Q: What does DFT (PBE) give for LaGaSe3 [No. 167]?
A: The volume per atom is 25.0 A^3/atom.

Q: What does WC give for CoAgAl2 [No. 123]?
A: The lowest optical phonon frequency at Γ (imaginary shown as negative) is 88.49 cm^-1.

Q: What does DFT (LDA) give for ordered Mg0.5Zn0.5Se [No. 160]?
A: The calculated band gap is 1.59 eV.

Task: estimate the PET-OMat-S (machine-learned potential) result for Ta2AlN3 [No. 71] (pressure: 8 GPa).
Answer: volume per atom 9.8 A^3/atom

Task: estimate the DFT (r2SCAN) result for ordered Mg0.75Zn0.25Te [No. 166] (remark: doubtful: it includes the strain energy of another functional's geometry).
Answer: formation energy from the elements -0.77 eV atom⁻¹

Task: estimate the r2SCAN0 result for Sc2AlN3 [I4/mmm] (+3% uniaxial strain along [110]).
Answer: calculated band gap 2.39 eV

Task: estimate the GLLB-SC result for WMoS2Se2 [No. 156] (under uniaxial strain of +2% in the [11-20] direction) (remark: doubtful).
Answer: electron effective mass 0.57 m0

Task: estimate the DFT (r2SCAN) result for MgS [No. 186].
Answer: volume per atom 22.6 A^3/atom
As measured, MgS (Fm-3m) has a volume of 17.61 Å³/atom (diffraction).

Q: What does DFT (PBEsol) give for Fe3PtNi8 [No. 47] ((001) in-plane biaxial strain of +3%)?
A: The a is 3.649 Å, the unit cell dimension b is 3.651 Å, the length of lattice vector c is 10.17 Å, the crystal density is 10.20 g cm⁻³, the average nearest-neighbor distance is 2.472 Å and the shortest bond length from Pt to its first coordination sphere is 2.556 Å.

Q: What does PW91 give for hexagonal TaSi2 (remark: doubtful)?
A: The density of electronic states g(E) within roughly 0.2 eV on either side of the Fermi level is 0.363 states/eV per atom.

Q: What does DFT (r2SCAN) give for Ti3Sn [No. 63] (under uniaxial strain of -1% in the [010] direction)?
A: The a is 5.759 Å, the unit cell dimension b is 10.39 Å, the length of lattice vector c is 4.750 Å, the crystal density is 6.127 g cm⁻³, the average nearest-neighbor distance is 2.831 Å and the shortest bond length from Ti to its first coordination sphere is 2.791 Å.
Experiment gives Ti3Sn (Cmcm) a = 5.87, b = 10.37, c = 4.76 Å (93 K, powder X-ray diffraction, on the paper's own axes). Experiment gives unstrained Ti3Sn (P63/mmc) a density of 6 g/cm³.

Task: estimate the hybrid DFT (HSE06) result for InAl2P3 [P3m1] (on the lattice of InAl2As3).
Answer: calculated E_g (direct) 2.084 eV

Q: What does DFT (r2SCAN) give for Pb3SnZr2O9 [No. 65] (pressure: 12 GPa)?
A: The harmonic mean of the directional hole effective masses is 0.597 m0.

Q: What does WC give for Pb2HfTiO6 [No. 107] (remark: doubtful)?
A: The electron effective mass is 0.90 m0.

Q: What does MACE-MPA-0 (machine-learned potential) give for Hf2GeSiO8 [I-4]?
A: The volume per atom is 10.3 A^3/atom.

Task: estimate the r2SCAN+rVV10 result for SiC [No. 187] ((0001) in-plane biaxial strain of +1.2%).
Answer: electron effective mass 0.41 m0
Measurements on unstrained SiC (alpha, wurtzite, P63mc) find an electron mass of 0.6 m_e (300 K).